Calculated properties

Na₂CaCl₄ (sodium calcium chloride) in C2/m, no. 12 / vdW-DF3-opt2 / formation energy: -2.23 eV per atom
BaHfO₈P₂ in P-3m1, no. 164 / DFT (PBEsol) / minimum optical phonon frequency ω_min at the Γ point (imaginary modes negative): -52.07 cm^-1 / ⟨ε∞⟩: 3.075 / static refractive index n(0) averaged over directions: 1.754 / extraordinary minus ordinary refractive index: -0.001
AgCNS in Pnnm, no. 58 / DFT-LDA / calculated band gap Eg: 2.05 eV [expt.: AgCNS (C2/c): band gap = 3.4 eV (powder, nanostructure, diffuse reflectance)]
AgGeP in R3m / mBJ / electron effective mass m*: 0.22 m_0
Sc₂AuGa₃ intermetallic in P3m1, no. 156 / DFT (PBEsol) (remark: without LO-TO splitting) / maximum zone-center phonon frequency (no LO-TO splitting): 248 cm^-1
rubidium tellurite (Rb₂TeO₃) in P321, no. 150, -0.75% biaxial strain in the (0001) plane / HSE06 hybrid DFT / out-of-plane strain normal to (0001): 0.477 %
MgZn5Se6 in Pmm2 / PBEsol+D3(BJ) (remark: doubtful: it includes the strain energy of another functional's geometry) / formation energy: -0.68 eV per atom
zinc-blende beryllium selenide in F-43m, no. 216, at 20 GPa / SOGGA11 (remark: without LO-TO splitting) / maximum zone-center phonon frequency (no LO-TO splitting): 637 cm^-1 [expt.: BeSe (F-43m): highest zone-centre phonon = 501 cm⁻¹ (film, Raman scattering)]